orthorhombic Sr2Ti2Bi2OF2 (Fmmm), substitutional Sb on the Bi site, 1 in 8 by r2SCAN+D3(BJ)+SOC (remark: doubtful: the cell may not be fully relaxed) => D(E) averaged from about 0.4 eV below to about 0.4 eV above EF 0.319 states/eV per atom
tetragonal TiTa2Ru5Al2 (P4/mmm), substitutional Fe on the Ru site (next to 8 Al), 20% Fe by DFT-PBEsol => D(E) averaged from about 0.4 eV below to about 0.4 eV above EF 0.606 states/eV per atom
Hf2N (Pnnm), neutral N vacancy, 24-atom cell by DFT-PBEsol => D(E) averaged from about 0.4 eV below to about 0.4 eV above EF 0.532 states/eV per atom
tetragonal VSiTe (P4/nmm), substitutional I on the Te site, 1 in 8 by optPBE-vdW => D(E) averaged from about 0.4 eV below to about 0.4 eV above EF 0.655 states/eV per atom
Ag6Zn6Sn (C2/m) by HISS => D(E) averaged from about 0.4 eV below to about 0.4 eV above EF 0.213 states/eV per atom
orthorhombic Ti4CN3 (Cmmm) by hybrid DFT (HSE06) => D(E) averaged from about 0.4 eV below to about 0.4 eV above EF 0.288 states/eV per atom
Fe3Ge (Fm-3m) by DFT (r2SCAN) => D(E) averaged from about 0.4 eV below to about 0.4 eV above EF 0.724 states/eV per atom, spin polarisation in the vicinity of the Fermi level -43.94 %, highest spin moment of any atom 2.599 μ_B [experiment: Fe3Ge (Pm-3m): ordered moment = 2.2 μB (for Fe, magnetization and Mossbauer spectroscopy)]
orthorhombic PdAu4In2 (Cmmm), neutral missing Au atom (site 1 of 2), 28-atom cell by DFT-PBEsol => D(E) averaged from about 0.4 eV below to about 0.4 eV above EF 0.370 states/eV per atom
orthorhombic Ta3MoS6Se2 (Imm2), neutral interstitial Se, 24-atom cell by DFT (r2SCAN) => D(E) averaged from about 0.4 eV below to about 0.4 eV above EF 0.317 states/eV per atom
delta-FeAl3Si2 (Pbcn) by BLYP (remark: doubtful: the average over energy may be far from the value at the Fermi level itself, and can even change the other way) => D(E) averaged from about 0.4 eV below to about 0.4 eV above EF 0.257 states/eV per atom
Ti6VCrMn8 (I4/mmm) by DFT (LDA) (remark: doubtful: the average over energy may be far from the value at the Fermi level itself, and can even change the other way) => D(E) averaged from about 0.4 eV below to about 0.4 eV above EF 0.913 states/eV per atom
tetragonal PdCuIn4 (P4/mmm) by hybrid DFT (HSE06) (remark: doubtful) => D(E) averaged from about 0.4 eV below to about 0.4 eV above EF 0.314 states/eV per atom, isotropic shear modulus μ (Hill approximation) 32.68 GPa, polycrystalline Young's modulus (Hill) 85.12 GPa, Poisson's ratio (Hill) 0.302, longitudinal acoustic velocity (polycrystalline average) 3.779 km s⁻¹, S-wave velocity of the polycrystalline material 2.011 km s⁻¹
hexagonal Y3Sc2Sb3 (P63/mcm), substitutional La on the Y site, 8.33% La by DFT-PBEsol => D(E) averaged from about 0.4 eV below to about 0.4 eV above EF 0.834 states/eV per atom
fluorite-type AuIn2, substitutional Ge on the In site, 1 in 16 by OFR2 => D(E) averaged from about 0.4 eV below to about 0.4 eV above EF 0.329 states/eV per atom
trigonal Pd2AuSe3 (P-3m1), substitutional Bi on the Au site, 1 in 6 by DFT (LDA) => D(E) averaged from about 0.4 eV below to about 0.4 eV above EF 0.292 states/eV per atom
HfSbS4, substitutional F on the S site (next to 2 Hf and 1 Sb) in a sheet, 1 in 24 by r2SCAN+SOC => D(E) averaged from about 0.4 eV below to about 0.4 eV above EF 0.226 states/eV per atom